Dy3ReO7 (C2221): calculated and measured properties

### Volume
| source | value | notes |
|---|---|---|
| r²SCAN | 13.12 Å³/atom | calculated |
| experiment | 13.35 Å³/atom | diffraction |